Calculated properties

We ran LDA on Pb2HgI6 in P3m1 and found that its volume is 37 Å³/atom.
We ran PBE on SnBi2S2Te2 in I-4m2 and found that its volume is 31 Å³/atom.
We ran MEAM (force field) on fcc Ir ((111) plane strained biaxially by -0.75%) and found that its volume is 14 Å³/atom. When unstrained Ir (Fm-3m) is measured, the volume is 14.15 Å³/atom (diffraction).
We ran r2SCAN+D4 on monoclinic InSe in C2/m and found that its volume is 27 Å³/atom.
When Ti3Al5 in Pmmm is calculated with PET-MAD-S 1.6 (machine-learned potential), the volume is 16 Å³/atom.
We ran r2SCAN on Ga2Al2PSb3 in Pm and found that its volume is 27 Å³/atom.
When ZnCd3O4 in P-43m (-0.5% biaxial strain in the (111) plane) is calculated with LDA, the volume is 14 Å³/atom.
When Ni4SiGe3 in Pm (+1% uniaxial strain along [010]) is calculated with PET-OMAD-S (machine-learned potential), the volume is 13 Å³/atom.
When ordered Hf0.25Zr0.75Se2 in P-4m2 is calculated with LDA, the volume is 23 Å³/atom.
When Zn2SeTe in P3m1 is calculated with PET-OMat-S (machine-learned potential), the volume is 27 Å³/atom.
We ran PBE+U on LuCu2InO4 in P-3m1 and found that its volume is 15 Å³/atom.
We ran Stillinger-Weber (force field) on ordered Hg0.5Zn0.5Se0.5Te0.5 in R3m ((0001) plane strained biaxially by +2.4%) and found that its volume is 29 Å³/atom.